crystal & space group & system & method & remark & result & experiment \\
\hline
beta-cobalt aluminide & - & at 5 GPa & SevenNet-0 (machine-learned potential) & without LO-TO splitting & highest-frequency Γ mode without LO–TO splitting 271 cm⁻¹ & - \\
rhombohedral Sn (tin) & R-3, rhombohedral & - & GGA-PBE & - & V/N 32.1 Å³ per atom & Sn (I41/amd): volume 27.05 Å³/atom (diffraction) \\
MoSeTe & - & sheet, +4.5% biaxial strain in its plane & RPBE & - & electron work function 4.77 eV & - \\
Sr2BiTaO6 & Amm2 & -1% biaxial strain in the (010) plane & WC & - & total energy per atom referenced to zero strain 0.928 meV/atom; average of the two in-plane principal stresses (tension taken as positive) -0.876 GPa & - \\
In2GeSiO7 & Cm & - & GGA-PBEsol & - & theoretical density 5.351 g/cm3; ⟨d$_{NN}$⟩ 1.763 Å; a-axis length 6.603 Å; b 8.770 Å; unit-cell parameter c 4.848 Å; β angle of the conventional unit cell 102.0 ° & - \\
monoclinic Ti$_{3}$ZrSi$_{4}$ & Pm, monoclinic & - & MACE-MPA-0 (machine-learned potential) & - & frequency of the lowest Γ-point optical mode (negative values denote imaginary frequencies) 129.1 cm⁻¹ & - \\
MgCoO3 & Pm-3m & - & LAK & - & electronic DOS in a window of about ±0.2 eV centered on the Fermi energy 0.592 states/eV per atom; spin polarization near E$_{F}$ -76.04 %; maximum atom-resolved spin moment 2.078 Bohr magnetons & - \\
rhombohedral Mn$_{3}$FeLi$_{2}$O$_{8}$ & R-3m, rhombohedral & - & r²SCAN & - & maximum atom-resolved spin moment 4.140 Bohr magnetons & - \\